Calculated properties

According to PBEsol, DyIrSi3 (I4mm, no. 107) (uniaxially strained by +2% along [100]) has a volume per atom of 16.9 Å³/atom.

According to PET-OMAD-S (machine-learned potential), Cd4HgSeTe4 (Imm2) has an enthalpy of formation of -0.35 eV per atom.

At the r2SCAN level, chromium tetraboride (CrB4) (Immm, no. 71) (uniaxially strained by -1.6% along [100]) shows a volume per atom of 7.3 Å³/atom. When unstrained CrB4 (Immm) is measured, the volume is 7.48 Å³/atom (293 K, diffraction).

According to PET-OMAD-S+D3(BJ) (machine-learned potential), PbSi7C8 (P-4m2) has a bulk elastic modulus of 201 GPa.

At the PBEsol level, CdHg2Zn3Te6 (P3m1, no. 156) shows a G_Hill of 17.43 GPa, a polycrystalline Young's modulus (Hill) of 46.29 GPa, an elastic constant C11 of 70.40 GPa, an elastic constant C12 of 32.10 GPa, an elastic constant C13 of 29.53 GPa and an elastic constant C33 of 81.61 GPa.

According to DSH, Na2YBiTe4 (P2/m, no. 10) (biaxial ε_∥ = +1%, (100) plane) has a calculated smallest direct gap of 2.206 eV.

According to PBEsol, NaCd2InSe2S2 (Fmm2) has an enthalpy of formation of -0.70 eV per atom.

According to PET-OMAD-S (machine-learned potential), ordered ZnS0.8Te0.2 (P3m1, no. 156) (uniaxially strained by -1% along [1-100]) has a minimum optical phonon frequency ω_min at the Γ point (imaginary modes negative) of 21.89 cm^-1.

At the r2SCAN level, ordered KCuSe0.25S0.75 (Imm2, no. 44) (biaxial ε_∥ = -1.2%, (010) plane) shows a minimum optical phonon frequency ω_min at the Γ point (imaginary modes negative) of 60.50 cm^-1.

According to PET-OMAD-S (machine-learned potential), CaZn4Te5 (I-4m2, no. 119) (remark: without LO-TO splitting) has a highest optical phonon frequency at Γ of 245 cm^-1.

At the HSE06 level, Pd5Ag4 (I4/mmm) shows an enthalpy of formation of -0.10 eV per atom.

At the PET-OMat-S (machine-learned potential) level, Sn4CGe3 (P-4m2) shows a volume per atom of 26.1 Å³/atom.

According to SG4, BaHOI (P63mc, no. 186) has a bulk elastic modulus of 27 GPa.

According to PBEsol, Cu4Sn (I4/m, no. 87) (biaxial ε_∥ = +0.8%, (001) plane) (remark: without LO-TO splitting) has a highest optical phonon frequency at Γ of 202 cm^-1.

According to PBEsol, MgCu2HfTe4 (I-42m, no. 121) (biaxial ε_∥ = -1%, (001) plane) (remark: doubtful) has a ⟨ε_∞⟩ of 10.32 and a polarization-averaged long-wavelength refractive index of 3.212.

According to r2SCAN, ordered Rb0.5K0.5CuSe (P-3m1, no. 164) (remark: without LO-TO splitting) has a highest optical phonon frequency at Γ of 185 cm^-1.

At the B1WC level, Mg2LuNbO6 (R3) shows a calculated smallest direct gap of 5.312 eV.

At the MACE-MPA-0 (machine-learned potential) level, BaAl2PbO6 (R-3, no. 148) shows an elastic constant C44 of 17.70 GPa, a Hill-averaged Poisson ratio of 0.326, a longitudinal sound velocity v_l (polycrystalline) of 5.305 km/s, an aggregate shear-wave velocity V_S of 2.695 km/s and a Debye temperature from elastic constants of 361.4 K.

At the r2SCAN level, GaAl2BP4 (R3m, no. 160) (biaxial ε_∥ = +2.4%, (0001) plane) (remark: doubtful) shows an ε_s of 10.8.

According to r2SCAN, Sc2TiInO (P4/mmm, no. 123) has an enthalpy of formation of -1.49 eV per atom.

At the HISS level, rubidium tellurite (Rb2TeO3) (P321, no. 150) (biaxial ε_∥ = +1.5%, (0001) plane) shows a minimum optical phonon frequency ω_min at the Γ point (imaginary modes negative) of 54.55 cm^-1.

According to PBEsol, FrInTe2 (P63/mmc, no. 194) has a Debye temperature from elastic constants of 135.1 K.

At the PBEsol level, K2RbIrH6 (Fm-3m, no. 225) shows an ε_s of 8.7.

According to r2SCAN, Cd2BeZnS3Se (Pm, no. 6) has a mean interatomic distance between zinc and its 4 nearest neighbouring atoms of 2.359 Å and a mean interatomic distance between beryllium and its 4 nearest neighbouring atoms of 2.227 Å.